Computed values

According to r2SCAN+DMFT at 600 K with a fixed double counting, 1T-VS2 (#164) (double counting: fixed, bands: r2scan, kelvin: 600) has a magnetic-ion character at the poorer band edge in DMFT, set to 0 if gapless or if a wide band determines the gap of 0.00 %.
According to DFT (LDA), MgSiO3 perovskite (compare: structure) has a V0 (LDA) of 7.95 Å3/atom and a LDA formation energy of -3.055 eV/atom. Experimentally, it has a volume of 8.13 Å³/atom (diffraction) and a formation enthalpy of -1450 kJ/mol (perovskite, 298 K).
According to r2SCAN+U+rVV10, BiCo2GaO5 (#29) has a largest local moment of 2.46 Bohr magnetons, a Js of 0.00 T and a lowest energy among non-FM spin configurations, referenced to FM of -45 meV per magnetic atom.
At the r2SCANh level, Li4MgMnN4 (#121) shows an atomic volume of 9.6 Å3/atom.
According to hybrid DFT (HSE06), CsFeSiO4 (#173) has a calculated minimum vertical gap between the valence and conduction bands of 4.61 eV.
According to DFT (r2SCAN), a (001)-oriented BaCu3O4 surface (#65) has a surface formation energy of 0.58 J/m^2.
At the r2SCAN+rVV10 level, BiSi2Se6 (#193) shows a formation energy per atom of -0.27 eV/atom.
According to r2SCAN+rVV10, Li8AsCl5 (#12) has a bulk modulus B0 of 23 GPa.